In the lab, PrNi (Cmcm) shows a = 3.831, b = 10.543, c = 4.369 Å (diffraction, on the paper's own axes). According to r2SCAN-L, PrNi (Cmcm) has a lattice constant a of 3.904 Å, a lattice constant b of 10.790 Å and a lattice constant c of 4.322 Å. Experimentally, TaN (Fm-3m) has a = 4.336 Å (δ, NaCl type, 298 K). At the LDA level, delta-TaN shows a lattice constant a of 4.348 Å. At the HSE06 level, BaH2 (No. 62) shows a theoretical band gap of 3.85 eV. Experiment gives AuLaSb2 (P4/nmm) a = 4.434, c = 10.472 Å (tetragonal ZrCuSi2 type, powder XRD). According to rev-vdW-DF2, AuLaSb2 (No. 129) has a lattice constant a of 4.473 Å and a lattice constant c of 10.417 Å. Measurements on CsH (Fm-3m) find a bulk modulus of 8 GPa (powder, high-pressure X-ray diffraction). According to HSE06, rock-salt CsH (Fm-3m) has a bulk modulus of 10 GPa. In the lab, Fe3C (Pnma) shows a volume of 9.67 Å³/atom (100 K, diffraction). At the r2SCAN level, cementite (Fe3C) (No. 62) shows a volume of 9.6 Å³/atom. At the PBE level, scheelite-type NaIO4 shows an electronic permittivity of 3.08. Measurements on Y3Al5O12 (Ia-3d) find a bulk modulus of 186 GPa (garnet). According to PET-OMAD, Reuss's bound at 300 K, on a structure that the potential relaxed and DFT didn't, YAG (Y3Al5O12) (Ia-3d) has a bulk modulus of 170 GPa. According to HSE06, FeBaF4 (No. 36) has a theoretical band gap of 3.92 eV. When Pt (Fm-3m) is measured, the bulk modulus is 277 GPa (298 K). At the BEEF-vdW level, face-centered cubic Pt shows a bulk modulus of 217 GPa. As measured, Be4B (P4/nmm) has a volume of 8.00 Å³/atom (diffraction). According to r2SCAN+D3, Be4B (No. 129) has a volume of 7.7 Å³/atom. According to LDA, Co3CeB2 (No. 191) has a spin moment of Ce of 0.00 μB and a spin moment of Co of 0.00 μB. Experiment gives NaB15 (Imma) a volume of 7.92 Å³/atom (diffraction). At the r2SCAN-L level, NaB15 (No. 74) shows a volume of 7.9 Å³/atom. Measurements on PbTl4Te3 (I4/mcm) find a band gap of 0.19 eV (tetragonal, single crystal, ellipsometry / UV-vis diffuse reflectance). According to HSE06, PbTl4Te3 (No. 140) (r2SCAN+rVV10 optimized structure) has a theoretical least direct gap of 0.37 eV. In the lab, Mo3Bi2O12 (P21/c) shows a band gap of 2.88 eV. According to optB88-vdW, α-Mo3Bi2O12 has a theoretical band gap of 2.48 eV. When Nd2Te3 (phase not stated) is measured, the formation enthalpy is -190 kcal/mol (298 K). According to rev-vdW-DF2, Nd2Te3 (No. 62) has an energy of formation of -1.49 eV/atom.